First-principles data

OZr3 (space group R-3c, #167) was studied in r²SCAN, where its ρ equals 6.684 g/cm³, its average nearest-neighbor distance equals 2.270 Å, its lattice parameter a equals 5.657 Å, its lattice parameter c equals 15.58 Å and its average of the 6 shortest interatomic distances from the O site equals 2.270 Å. Experiment gives OZr3 (R-3c) a = 5.63, c = 15.592 Å (diffraction).

Within r²SCAN, NaRhO2 (space group Fd-3m) is found to have a ρ of 6.120 g/cm³, an average nearest-neighbor distance of 2.144 Å, a lattice parameter a of 8.817 Å and an average of the 6 shortest interatomic distances from the Na site of 2.350 Å.

Within r²SCAN, As2CaCu2 (space group I4/mmm, #139) is found to have a ρ of 5.904 g/cm³, an average nearest-neighbor distance of 2.592 Å, a lattice parameter a of 4.073 Å, a lattice parameter c of 10.75 Å and an average of the 4 shortest interatomic distances from the Cu site of 2.447 Å.

Within r²SCAN, O7S5Sc8 (space group C2, #5) is found to have a ρ of 3.236 g/cm³, an average nearest-neighbor distance of 2.177 Å, a lattice parameter a of 9.798 Å, a lattice parameter b of 6.689 Å, a lattice parameter c of 10.64 Å and an angle β between the conventional lattice vectors a and c of 111.5 deg.

ordered GaAsS0.5Te2.5 (space group R3m, #160) was studied in r2SCAN+rVV10, where its ρ equals 6.083 g/cm³, its average nearest-neighbor distance equals 2.744 Å, its lattice parameter a equals 3.940 Å, its lattice parameter c equals 58.45 Å and its mean distance between the Ga site and its first-shell neighbors equals 2.712 Å.

Within r²SCAN, Mg3Ni4Pd2Sb3 (space group Imm2, #44) is found to have a ρ of 8.020 g/cm³, an average nearest-neighbor distance of 2.651 Å, a lattice parameter a of 4.407 Å, a lattice parameter b of 13.23 Å, a lattice parameter c of 6.293 Å and an average distance from Pd to its 8 nearest neighbors of 2.731 Å.

Within r2SCAN+D3(BJ), ordered SbSeBr0.75Cl0.25 (space group Cm, #8) is found to have a ρ of 5.053 g/cm³, an average nearest-neighbor distance of 2.835 Å, a lattice parameter a of 26.39 Å, a lattice parameter b of 4.009 Å, a lattice parameter c of 6.939 Å and an angle β between the conventional lattice vectors a and c of 105.2 deg.

ordered Mo0.75W0.25S3 (space group P1, #1) was studied in r²SCAN, where its ρ equals 3.508 g/cm³, its average nearest-neighbor distance equals 2.168 Å, its lattice parameter a equals 5.790 Å, its lattice parameter b equals 5.790 Å, its lattice parameter c equals 12.09 Å and its mean distance between the S site and its first-shell neighbors equals 2.227 Å.

CTa2V (space group P63/mmc, #194) was studied in r²SCAN, where its ρ equals 12.49 g/cm³, its average nearest-neighbor distance equals 2.348 Å, its lattice parameter a equals 3.038 Å, its lattice parameter c equals 14.13 Å and its average of the 3 shortest interatomic distances from the Ta site equals 2.186 Å.

BiNiPd (space group P-62m, #189) was studied in r²SCAN, where its ρ equals 11.67 g/cm³, its average nearest-neighbor distance equals 2.613 Å, its lattice parameter a equals 6.499 Å, its lattice parameter c equals 4.367 Å and its average of the 9 shortest interatomic distances from the Bi site equals 2.784 Å.

ordered W0.625Mo0.375 (space group P4/mmm, #123) was studied in r²SCAN, where its ρ equals 15.86 g/cm³, its average nearest-neighbor distance equals 2.737 Å, its lattice parameter a equals 3.160 Å, its lattice parameter c equals 12.66 Å and its mean distance between the W site and its first-shell neighbors equals 2.897 Å.

Within PBEsol, iron platinum (FePt) (space group P4/nmm, #129) is found to have a ρ of 15.53 g/cm³, an average nearest-neighbor distance of 2.584 Å, a lattice parameter a of 2.689 Å, a lattice parameter c of 7.422 Å and an average of the 12 shortest interatomic distances from the Fe site of 2.619 Å. Experimentally, FePt (tetraferroplatinum, tetragonal, P4/mmm) has a density of 15.16 g/cm³.

ordered AlP0.5As0.5 (space group P3m1, #156) was studied in HSE06, where its ρ equals 3.058 g/cm³, its average nearest-neighbor distance equals 2.400 Å, its lattice parameter a equals 3.937 Å, its lattice parameter c equals 19.40 Å and its average of the 4 shortest interatomic distances from the Al site equals 2.416 Å.

full-Heusler AlFe2Nb (space group Fm-3m, #225) (under biaxial strain of +2% in the (110) plane) was studied in HSE06, where its ρ equals 7.477 g/cm³, its average nearest-neighbor distance equals 2.531 Å, its shortest bond length from Nb to its first coordination sphere equals 2.532 Å, its longest Nb–neighbour distance in the first coordination sphere equals 2.581 Å and its ε_⊥ (normal to the (110) plane) equals -1.035 %.

Within PBEsol, Ag2AlAu2 (space group C2/m, #12) is found to have a ρ of 12.91 g/cm³, an average nearest-neighbor distance of 2.722 Å, a lattice parameter a of 8.735 Å, a lattice parameter b of 4.016 Å, a lattice parameter c of 6.152 Å and an angle β between the conventional lattice vectors a and c of 130.6 deg.

Within r²SCAN, Na2ZnSiS2Se2 (space group Fmm2) is found to have a ρ of 3.099 g/cm³, an average nearest-neighbor distance of 2.353 Å, a lattice parameter a of 7.539 Å, a lattice parameter b of 7.758 Å, a lattice parameter c of 13.25 Å and an average of the 4 shortest interatomic distances from the Zn site of 2.442 Å.